Calculated properties

* Ga₄InAlP₄As₂ in Cm, biaxially strained by -1% in the (100) plane: GFN1-xTB (tight binding) volume 22.6 Å³/atom
* anti-NiAs-type niobium nitride: DFT (LDA) bulk modulus 347 GPa; vs experimental value: NbN (hexagonal epsilon-NbN, P63/mmc): bulk modulus 373.3 GPa (ceramic, 300 K, ultrasonic interferometry)
* Ru₃Re in P6₃/mmc, biaxially strained by +1.5% in the (101̄0) plane: DFT-PBEsol density of states within about 0.2 eV of the Fermi level 0.730 states/eV per atom, energy relative to the unstrained cell 13.69 meV/atom, mean in-plane stress, positive in tension 10.66 GPa
* CrPdOSe in Cm: PET-OMat-S (machine-learned potential) (remark: doubtful: it relaxed to a cell whose proportions differ from the given one's by over 8%) bulk modulus 97 GPa
* WSiC₂ in P6₃mc: PET-OMat-S (machine-learned potential) bulk modulus 218 GPa
* sodium oxide in Pnma: DFT-PBE lattice constant a 6.127 Å, lattice constant b 3.755 Å, lattice constant c 7.146 Å, density 2.504 g/cm³, mean distance to the nearest neighbour 2.371 Å, shortest distance from Na to its first shell of neighbours 2.367 Å; vs experimental value: Na2O (Fm-3m): density 2.395 g/cm³
* SnZn₄SiO₈ in F4̄3m: HSEsol calculated band gap 3.15 eV
* ordered ReS₁.₅Se₀.₅ in P3m1: rev-vdW-DF2 density of states within about 0.2 eV of the Fermi level 0.814 states/eV per atom, spin polarisation near the Fermi level 9.15 %, largest spin moment on one atom 0.190 μB
* SnHfO₄ in R3̄m: DFT-PBE volume 11.2 Å³/atom
* rutile (titanium dioxide): MACE-MPA-0 (machine-learned potential) (remark: without LO-TO splitting) top optical phonon 761 cm-1; vs experimental value: highest zone-centre phonon 828 cm⁻¹ (300 K, polarised Raman)
* Sr2SnZrO6 in Amm2: DFT-PBE density 5.612 g/cm³, mean distance to the nearest neighbour 2.221 Å, lattice constant a 8.243 Å, lattice constant b 5.876 Å, lattice constant c 5.878 Å, mean distance from the Sn site to its 6 nearest neighbours 2.065 Å
* CoPt3Cu2 in P3m1, -3% biaxial strain in the (11-20) plane: DFT-PBEsol density of states within about 0.2 eV of the Fermi level 0.760 states/eV per atom, spin polarisation near the Fermi level -38.33 %, largest spin moment on one atom 1.788 μB, mean in-plane stress, positive in tension -12.57 GPa
* Hf₂Ba₂O₅S in Pmmm, under an applied pressure of 9 GPa: DFT-PBEsol calculated band gap 2.00 eV
* FeCrBr₆, 2D slab, in-plane strain: -0.8%, biaxial: DFT-PBE (remark: not the ground state) net moment 1.00 μB/atom
* Pb2TiSnO6 in P4/mmm: PBEsol+U calculated smallest direct gap 2.053 eV
* HfZrO4 in Pmmn: HSE06@PBE calculated smallest direct gap 6.236 eV
* molybdenum mononitride in P6₃/mmc, under uniaxial strain of -4.5% in the [0001] direction: PET-OMAD-S (machine-learned potential) volume 9.7 Å³/atom; vs experimental value: unstrained MoN (P63mc): volume 10.01 Å³/atom (diffraction)
* Sr3MgNb2O9 in P-3m1: DFT-PBE (remark: doubtful) hole mass (harmonic mean over directions) 1.280 m_e
* rhodium in Fm3̄m: GFN1-xTB (tight binding) shear modulus (Hill average) 83.35 GPa, Young's modulus (Hill average) 218.5 GPa, elastic constant C11 295.5 GPa, elastic constant C12 140.9 GPa, elastic constant C44 87.65 GPa, Poisson's ratio (Hill average) 0.311; vs experimental value: shear modulus 149.9 GPa, Young's modulus 380 GPa (fcc, 298 K, annealed), C11 413 GPa (fcc, 300 K), C12 194 GPa (fcc, 300 K), C44 184 GPa (fcc, 300 K), Poisson's ratio 0.26 (fcc, 298 K, annealed)
* ZrPtNi2Si4 in Pm, +3% shear strain between [010] and [001]: DFT-PBEsol density of states within about 0.2 eV of the Fermi level 0.394 states/eV per atom, energy relative to the unstrained cell 2.514 meV/atom, shear stress 1.837 GPa
* GaZn₂AgS₄ in Pmn2₁: DFT-r2SCAN mean electron mass 0.19 m_e
* LuLaRu6Si4 in P6/mmm: DFT-r2SCAN (remark: doubtful) density of states within about 0.4 eV of the Fermi level 0.765 states/eV per atom
* Al₂NP in R3m, under uniaxial strain of -1.5% in the [0001] direction: DFT-PBE lowest optical phonon at the zone centre (negative if imaginary) 149.9 cm⁻¹
* ordered In₀.₅Al₀.₅N in R3m, under an applied pressure of 1.5 GPa: DFT-PBEsol (remark: doubtful) static permittivity 11.0
* β-sodium disulfide, under uniaxial strain of +0.5% in the [0001] direction: GW (G₀W₀@PBE) calculated band gap 2.85 eV
* awaruite (FeNi₃): DFT-PBEsol volume 10.6 Å³/atom; vs experimental value: volume 11.14 Å³/atom (diffraction)
* SnSi₅C₆ in C2, under an applied pressure of 15 GPa: DFT-PBE hole mass (harmonic mean over directions) 0.566 m_e
* cubic lead hafnate: DFT-PBEsol bulk modulus 181 GPa; vs experimental value: PbHfO3 (orthorhombic perovskite, Pbam): bulk modulus 142 GPa
* CoLa₂O₄ in I4/mmm: SevenNet-l3i5 (machine-learned potential) lowest optical phonon at the zone centre (negative if imaginary) 39.53 cm⁻¹
* HFeSe₂ in P1̄: DFT-PBE density 5.278 g/cm³, mean distance to the nearest neighbour 2.078 Å, lattice constant a 5.954 Å, lattice constant b 5.960 Å, lattice constant c 8.127 Å, mean distance from the Se site to its first shell of neighbours 2.220 Å
* strontium titanate in R3m: GW (G₀W₀@PBE) calculated band gap 3.55 eV; vs experimental value: SrTiO3 (cubic perovskite, Pm-3m): band gap 3.2 eV
* coesite (silica), biaxially strained by -1.5% in the (001) plane: DFT-PBEsol energy relative to the unstrained cell 3.196 meV/atom, mean in-plane stress, positive in tension -3.006 GPa